Calculated properties

tetragonal Y6ZnGeN8 [P-42m], neutral vacant N site (VN) (next to 3 Y and 1 Zn), 32-atom supercell / GGA-PBEsol (remark: doubtful) / net spin magnetic moment per cell 0.406 μB / max. atomic spin moment ms 0.013 μB
h-BN [P63/mmc] / HSEsol / calculated Eg (direct) 5.869 eV [measured: BN (hexagonal (h-BN), P63/mmc): smallest direct gap = 6.4 eV (film, 300 K, photocurrent spectroscopy)]
B2 RhGa [Pm-3m], (110) surface, 4.2 Å film / WC / WF 4.71 eV
monoclinic Sn2Ge5C [Pm], neutral vacant Sn site (VSn) (next to 2 C), 32-atom supercell / GGA-PBEsol / density of states N(E) averaged over approximately EF ± 0.4 eV 0.266 states/eV per atom
tetragonal TiAu2Al [P4/mmm] / GGA-PBEsol / mean atomic volume 16.2 Å^3/atom
Cs3As2Cl9 [P-3m1], Ba substituting for Cs (site 2 of 2), 1 in 6 / MS-PBEl / net spin magnetic moment per cell 1 μB / max. atomic spin moment ms 0.417 μB
trigonal BaMgAu2Zn2 (10-10) [P-3m1], 7.8 Å thick / GGA-PBEsol / calculated bandgap energy 0.00 eV
monoclinic CuAg3Cd2Sn2Se8 [C2] / GGA-PBEsol / ΔHf -0.30 eV per atom
tetragonal BaTeSe2 [P4mm], Rb-for-Ba substitution (RbBa), 1-in-8 replacement / MACE-MPA-0 (machine-learned potential) / energy of substitution 1.81 eV
orthorhombic Cu3ZnAl2 [Imma], neutral Zn-on-Cu antisite defect (ZnCu) (14-fold site), relative to the pure elements, supercell of 24 atoms / SOGGA (remark: doubtful: it includes the strain energy of another functional's geometry) / E_form 0.85 eV
monoclinic LaPbO2Cl [P21/m] / PBEsol+D3 / calculated Eg (direct) 3.246 eV
tetragonal TiTaAl2 [P4/mmm], Ga-for-Al substitution (GaAl), 1-in-16 replacement / BEEF-vdW / energy of substitution 0.10 eV
hexagonal NbMoSe2Te2 [P-6m2], neutral Mo-on-Te antisite defect (MoTe), 24-atom supercell / r2SCAN meta-GGA / density of states N(E) averaged over approximately EF ± 0.4 eV 0.519 states/eV per atom
tetragonal CoNi2Zn (100) [I4/mmm], 7.1 Å thick / SOGGA / density of states N(E) averaged over approximately EF ± 0.2 eV 1.250 states/eV per atom / max. atomic spin moment ms 1.907 μB
tetragonal ZrV2Ga4 [I4/mmm] / DFT-LDA (remark: doubtful: it includes the strain energy of another functional's geometry) / ΔHf -0.45 eV per atom
monoclinic VP4 (001) [C2/c], 10.8 Å thick / r2SCAN+rVV10 / WF 5.12 eV
orthorhombic Ti4GeN2 [Cmcm] / r2SCAN+D3(BJ) / density of states N(E) averaged over approximately EF ± 0.4 eV 0.466 states/eV per atom
CdAlAsSe [R3m] / r2SCAN meta-GGA / K0 63 GPa
AlB2-type TiB2 [P6/mmm], Sn-for-Ti substitution (SnTi), 1-in-8 replacement / HSE06 hybrid DFT / density of states N(E) averaged over approximately EF ± 0.4 eV 0.138 states/eV per atom
YWN3 [C2/c], (001) surface, 11.6 Å film / GGA-PBEsol / E_surf 1.61 J m⁻²
tetragonal SrBiSe2F [P4/nmm] / HSE06+D3 / calculated bandgap energy 0.96 eV
orthorhombic CoPS [Pca21], Fe-for-Co substitution (FeCo), 1-in-8 replacement / r2SCAN+rVV10 / net spin magnetic moment per cell 1 μB / max. atomic spin moment ms 1.191 μB
tetragonal Cs2RbNbOF5 (100) [I4mm], 9.9 Å thick / r2SCAN+D3(BJ)-ATM (remark: doubtful: the average over energy may be far from the value at the Fermi level itself, and can even change the other way) / density of states N(E) averaged over approximately EF ± 0.2 eV 0.594 states/eV per atom
cubic La3CBi [Pm-3m] / GGA-PBEsol / Poisson's ratio (Voigt–Reuss–Hill average) 0.249 / longitudinal sound velocity vl (polycrystalline) 3.923 km/s / speed of sound (shear waves, polycrystal) 2.267 km/s / θD^el 248.7 K
hexagonal Sc3RuRh2Ga3 [P-62m], neutral Ga-on-Rh antisite defect (GaRh), relative to the pure elements, supercell of 27 atoms / r2SCAN meta-GGA / E_form 0.51 eV
orthorhombic Sr2HfS4 [Pbam], F-for-S substitution (FS) (next to 2 Hf), 1-in-16 replacement / GGA-PBEsol / energy of substitution -1.25 eV
BaSrAl4O8 [Imm2], neutral Li interstitial, 28-atom cell, from the pure elements / r2SCAN meta-GGA / E_form 1.77 eV
LaAg2Zn2, (100) film, about 8 Å thick (on the ordered crystal's own axes), with Hg for the outermost Ag / HISS / calculated bandgap energy 0.00 eV
tetragonal Sc5Ru4Au [P4/mmm] / HSE12 / calculated bandgap energy 0.00 eV
cubic Ti4Fe3RuAl8 [P-43m] / GGA-PBEsol / ΔHf -0.43 eV per atom
trigonal LaPtI [P-3m1], 2D slab, layer number N = 1 / vdW-DF-cx / ΔHf -1.43 eV per atom
tetragonal HfZrAg (110) [P4/mmm], 9.0 Å thick / r2SCAN+SOC / WF 3.81 eV